First-principles data

With CHGNet 0.3.0 (machine-learned potential), we obtain for nickel (No. 225) a compression modulus of 216 GPa. In experiments on it, the bulk modulus is 186 GPa.
With PET-OMat-S (machine-learned potential), we obtain for Cu2CoSiTe4 (No. 121) (remark: not the ground state) a compression modulus of 49 GPa.
Calculations on CsAuO (No. 63) with PBE+U+D3 yield a compression modulus of 18 GPa.
With DFT (PBEsol), we obtain for Al3As2Sb (No. 156) a compression modulus of 64 GPa.
Calculations on Fe4Co3Pd (No. 229) with DFT (PBEsol) yield a compression modulus of 212 GPa.
With DFT (r2SCAN), we obtain for fcc iridium (No. 225) a compression modulus of 380 GPa. When it is measured, the bulk modulus is 355 GPa (fcc, 300 K).
With PBE+D3(BJ), we obtain for titanium disulfide (No. 194) a compression modulus of 49 GPa. When TiS2 (P-3m1) is measured, the bulk modulus is 45.9 GPa (by x-ray diffraction under pressure).
With PET-OMat-S (machine-learned potential), we obtain for CuGaSSe (No. 9) a compression modulus of 67 GPa.
With PET-OMat-S (machine-learned potential), we obtain for Na4Ca2CS2 (No. 123) a compression modulus of 29 GPa.
Calculations on Fe3Co2Ni7 (Amm2) with MEAM (force field) yield a compression modulus of 193 GPa.
Calculations on CaCdSn2 (No. 123) with PET-OMat-S (machine-learned potential) yield a compression modulus of 41 GPa.
With MACE-MPA-0 (machine-learned potential), we obtain for MoGeHf (No. 107) a compression modulus of 176 GPa.
Calculations on Cd2AsCl (No. 156) with PBE+D3(BJ) yield a compression modulus of 31 GPa.
With MACE-MPA-0 (machine-learned potential), we obtain for SnSiO4 (No. 216) a compression modulus of 101 GPa.
With DFT (PBE), we obtain for Ga2PSb (P-4m2) a compression modulus of 55 GPa.
Calculations on LuScTa2O8 (P2) with SevenNet-l3i5 (machine-learned potential) yield a compression modulus of 160 GPa.
With SevenNet-l3i5 (machine-learned potential), we obtain for V6AlAs (Pm-3) a compression modulus of 164 GPa.
With PBE+D3(BJ), we obtain for HfS2 (P-3m1) (on the lattice of HfSe2) a compression modulus of 18 GPa. In the lab, unstrained HfS2 (P-3m1) shows a bulk modulus of 31.9 GPa.
Calculations on simple cubic tin (at 0.5 GPa) with WC yield a compression modulus of 57 GPa. In experiments on Sn (β, I41/amd) at ambient pressure, the bulk modulus is 58.2 GPa (293 K).
Calculations on MgCd3Zn2O6 (No. 8) with SevenNet-l3i5 (machine-learned potential) yield a compression modulus of 105 GPa.
Calculations on fcc platinum with DFT (PBE) yield a compression modulus of 252 GPa. In the lab, it shows a bulk modulus of 278.3 GPa (300 K).
With optB88-vdW, we obtain for WHfCN (P4/mmm) a compression modulus of 300 GPa.
Calculations on 2H-SiC (P63mc) (started as wurtzite) with PBEsol+D3(BJ) yield a compression modulus of 225 GPa. Experimentally, SiC (phase not stated) has a bulk modulus of 214 GPa (polycrystal, ultrasonic).
Calculations on In3As2Sb (No. 119) with PET-OMAD-S (machine-learned potential) yield a compression modulus of 48 GPa.